Crystal	Symmetry	System	Method	Remark	Result	measured
NiO3Ti	R-3, rhombohedral	R-3 atomic arrangement with 62% mixed pairs	PET-OMat-S (machine-learned potential)	not the ground state	relative energy taking the R-3 atomic ordering with 25% unlike-species pairs as zero 74.41 meV/atom	-
A15 W	-	-1% strain applied along the [111] axis	PBEsol	-	volume per atom 15.9 Å³/atom	unstrained W (Pm-3n): volume = 16.42 Å³/atom (diffraction)
Cu2CdSiSe4	Pmn21	-	TASK	-	energy at which optical absorption first reaches 10 per micrometre 2.886 eV; optical reflectivity at a wavelength of 589 nm 22.58 %; refractive index at 589 nm 2.803; optical constant k at λ = 589 nm 0.141; refractive index at 193 nm 2.208; optical constant k at λ = 193 nm 1.485	-
O9Si4Sn	C2, monoclinic	-	r²SCAN+rVV10	-	calculated smallest direct gap 3.690 eV	-